GdAs (Fm-3m): theory against experiment

Volume. Calculations give 27.8 Å³/atom with vdW-DF2, 23.7 Å³/atom with DFT-LDA, 25.57 Å³/atom with DFT (PBE), 25.51 Å³/atom with hybrid DFT (HSE06), 24.51 Å³/atom with AM05, 26.03 Å³/atom with rVV10, 25.48 Å³/atom with optB88-vdW, 25.56 Å³/atom with PBE0, 26.14 Å³/atom with revPBE, 24.2 Å³/atom with HSE06+D3, 25.52 Å³/atom with DFT (r2SCAN), 25.62 Å³/atom with SevenNet-0 (machine-learned potential), 24.46 Å³/atom with DFT (PBEsol) and 24.69 Å³/atom with vdW-DF-cx. In the lab it is 25.08 Å³/atom (diffraction).

Lattice constant a. Calculations give 5.811 Å with PBE+D3, 5.785 Å with HSE06+D3, 5.85 Å with vdW-DF3-opt2, 5.868 Å with r2SCAN+D4, 5.862 Å with r2SCAN+rVV10, 5.892 Å with PBE0, 5.887 Å with hybrid DFT (HSE06), 5.745 Å with DFT-LDA, 5.935 Å with revPBE, 5.806 Å with DFT (PBEsol), 5.897 Å with r2SCAN0, 5.892 Å with DFT (PBE), 5.889 Å with DFT (r2SCAN) and 5.852 Å with r2SCAN+D3. Experiment gives 5.86 Å (NaCl structure) and 5.854 Å.

Formation energy. Calculations give -1.701 eV/atom with hybrid DFT (HSE06), -1.532 eV/atom with vdW-DF2, -1.539 eV/atom with DFT (PBE), -1.768 eV/atom with r2SCAN+D3(BJ), -1.564 eV/atom with LAK, -1.569 eV/atom with PBE+D3, -1.546 eV/atom with BLYP, -1.554 eV/atom with DFT (PBEsol), -1.746 eV/atom with DFT (r2SCAN), -1.574 eV/atom with DFT-LDA, -1.484 eV/atom with RPBE, -1.711 eV/atom with PBE0, -1.776 eV/atom with r2SCANh and -1.826 eV/atom with r2SCAN0. In the lab it is -74.4 kcal/mol, or -1.61 eV/atom (formation enthalpy, NaCl structure).